Calculated properties

D019 Fe<sub>3</sub>Ga, transition: Curie / r2SCAN linear response, Monte Carlo / Curie point from linear-response theory 1190 K [expt.: Fe3Ga (Fm-3m): Curie temperature 720 K]
ordered Ba<sub>0.5</sub>Sr<sub>1.5</sub>GaNbO<sub>6</sub> in P4/nmm / r²SCAN / V/N 12 Å3/atom
Na<sub>3</sub>BO<sub>4</sub> in P2<sub>1</sub>/c, (102) facet / r²SCAN / VBM depth below vacuum 3.9 eV
Ag<sub>3</sub>Zn<sub>4</sub>F<sub>12</sub> in Im-3 / r²SCAN / computed band gap E<sub>g</sub> 0.0 eV
ordered Mg<sub>0.5</sub>Zn<sub>0.5</sub>GaAlTeSe<sub>3</sub> in C2 / the study of doping limits (r2SCAN+rVV10, against HSE06's band edges) / p-type pinning energy relative to the VBM 1.18 eV / n-type pinning energy below the CBM 0.94 eV / lower of the two doping limits, each measured into the gap from its band edge 0.94 eV
Sc<sub>4</sub>Sb<sub>2</sub>N<sub>3</sub> in P-3m1 / r²SCAN / mass density 5.17 g/cc / cohesive energy (E<sub>coh</sub>) 5.55 eV atom⁻¹ / Fermi-level density of states 0.171 per eV per atom
Na<sub>7</sub>Mg<sub>8</sub>Au<sub>7</sub>HfSn<sub>3</sub>Sb<sub>2</sub>O<sub>28</sub> in P1 / r²SCAN / mass density 7.19 g/cc / formation energy with respect to competing phases 30 meV/atom / cohesive energy (E<sub>coh</sub>) 4.55 eV atom⁻¹
Ca18Mg5PtO24 in P-1, (100) surface / r²SCAN / surface energy 1.2 J m-2
chalcopyrite cadmium germanium arsenide, start: HSE06 / GW (G0W0 from HSE06) / computed band gap E<sub>g</sub> 0.5 eV [expt.: band gap 0.53 eV]
LaBe<sub>3</sub>H<sub>9</sub> in P1 / DD-r2SCANH with spin-orbit coupling / excess of the smallest direct bandgap over the fundamental bandgap at the DD-r2SCANH level 0.27 eV
Ti<sub>8</sub>O<sub>2</sub>N<sub>3</sub> in C2/m, (20-1) facet / the study of adsorption in HSE06 (starting from r2SCAN's structures) / energy of hydrogen adsorption with the Heyd–Scuseria–Ernzerhof (HSE06) functional -0.95 eV
In<sub>31</sub>Bi<sub>29</sub>O in Cm / r²SCAN / formation energy -0.1 eV atom⁻¹